DFT results

When Sc3Al (space group P4/mmm) (on the lattice of Pu3Al) is calculated with HSE, the density of states N(E) averaged over approximately EF ± 0.4 eV is 1.043 states/eV per atom.

When galena (lead sulphide) (space group Fm-3m) is calculated with r²SCAN (remark: without LO-TO splitting), the highest phonon wavenumber at q = 0 (without LO–TO splitting) is 47 cm^-1. When PbS (Fm-3m) is measured, the highest zone-centre phonon is 65 cm⁻¹ (at 300 K).

We ran r²SCAN+rVV10 on Cr2MoSe4Te2 (space group P3m1) (at 3 GPa) (remark: not the ground state; doubtful) and found that its (V − V0)/V0 is -6.167 %.

We ran GGA-PBEsol on Ti5Ir6Cu (space group Immm) (remark: without LO-TO splitting) and found that its highest phonon wavenumber at q = 0 (without LO–TO splitting) is 318 cm^-1.

When ordered Mg0.25Zn0.75Pd (space group P4/mmm) is calculated with MACE-MPA-0 (machine-learned potential), the lowest zone-center optical phonon frequency (negative if imaginary) is 92.20 cm^-1.

When L12 AgCu3 is calculated with HSE, the polycrystalline shear modulus in the Voigt-Reuss-Hill approximation is 41.42 GPa, the E_Hill is 110.8 GPa, the elastic stiffness constant C11 is 141.8 GPa, the elastic stiffness constant C12 is 99.38 GPa, the elastic stiffness constant C44 is 64.70 GPa and the ν (Hill average) is 0.337.

We ran GGA-PBEsol on Mg2VO3 (space group Immm) and found that its total magnetic moment per atom is 0.0 Bohr magnetons per atom.

When KAlSe2 (space group C2/c) is calculated with SCAN, the calculated energy gap is 3.3 eV.

When Sc2SbS (space group R-3m) is calculated with MACE-MPA-0 (machine-learned potential), the heat of formation is -1.4 eV/atom.

We ran SevenNet-l3i5 (machine-learned potential) on LaNaSeSO8 (space group P3m1) (remark: without LO-TO splitting) and found that its highest phonon wavenumber at q = 0 (without LO–TO splitting) is 1041 cm^-1.

When LaYNi4Ga2 (space group P-6m2) is calculated with DFT-LDA, the cell volume per atom is 16 Å³ per atom.

We ran AM05 on HgS (mercuric sulfide) (space group P4_2/mnm) and found that its heat of formation is -0.3 eV/atom. As measured, HgS (phase not stated) has a formation enthalpy of -58.2 kJ/mol (298 K).

When Ag2Au6GeSb (space group C2) (on the lattice of Ag2Au6InSb) is calculated with r²SCAN, the density of states N(E) averaged over approximately EF ± 0.2 eV is 0.250 states/eV per atom.

We ran GGA-PBEsol on Nb2Ni3 (space group I4/mmm) and found that its cell volume per atom is 13 Å³ per atom.

We ran GGA-PBEsol on Sc2CoNiZn2 (space group C2/m) and found that its cell volume per atom is 14 Å³ per atom.

When MoNi5 (space group P-62m) (at 20 GPa) is calculated with LAK, the density of states N(E) averaged over approximately EF ± 0.2 eV is 1.013 states/eV per atom.

We ran GGA-PBEsol on FePt3Pd12 (space group P4/mmm) (at 5 GPa) and found that its (V − V0)/V0 is -2.134 %.

When VWS3Se (space group P3m1) is calculated with HISS, the calculated energy gap is 0.0 eV.

We ran GGA-PBEsol on LiScPdGe (space group P-43m) and found that its cell volume per atom is 16 Å³ per atom.

When Sc5Ag4Cd (space group P4/mmm) is calculated with GGA-PBEsol, the heat of formation is -0.3 eV/atom.

When Nb2Co2GaBi (space group I-42d) is calculated with r²SCAN, the cell volume per atom is 17 Å³ per atom.

When FeCo4In5 (space group P4/mmm) (+0.8% uniaxial strain along [110]) is calculated with SevenNet-l3i5 (machine-learned potential), the energy relative to the unstrained structure is 0.226 meV per atom and the uniaxial stress (tension positive) is 0.605 GPa.

When PtSnMoS6 (space group P3m1) is calculated with r²SCAN+rVV10, the cell volume per atom is 20 Å³ per atom.

We ran PBEsol+SOC on YCo2Si2 (space group Fmmm) (on the lattice of UCo2Si2) and found that its density of states N(E) averaged over approximately EF ± 0.4 eV is 0.631 states/eV per atom.

We ran r²SCAN on Ir2B3 (space group P6_3/mmc) and found that its bulk modulus K is 301 GPa.

We ran revTPSS on ScTaC2 (space group Pmmn) and found that its density of states N(E) averaged over approximately EF ± 0.2 eV is 0.143 states/eV per atom.

When Al4NAsSb2 (space group P3m1) is calculated with PET-OMat-S (machine-learned potential), the lowest zone-center optical phonon frequency (negative if imaginary) is -88.53 cm^-1.

When SnS2O6 (space group P-3m1) is calculated with DD-RSH-CAM, the calculated minimum direct band gap is 6.339 eV and the median photon energy hν for optical transitions is 13.66 eV.

We ran MACE-MPA-0 (machine-learned potential) on Si4AsN3O2 (space group P1) (P1 order with 42% unlike pairs) and found that its cell volume per atom is 14 Å³ per atom.

We ran DFT-LDA on HfMoSi2C4 (space group P3m1) (remark: doubtful: it includes the strain energy of another functional's geometry) and found that its heat of formation is 0.2 eV/atom.

When Hg4Zn4Se7Te (space group P3m1) is calculated with GGA-PBEsol, the cell volume per atom is 26 Å³ per atom.

When UPt4Ag (space group F-43m) is calculated with WC, the calculated energy gap is 0.0 eV.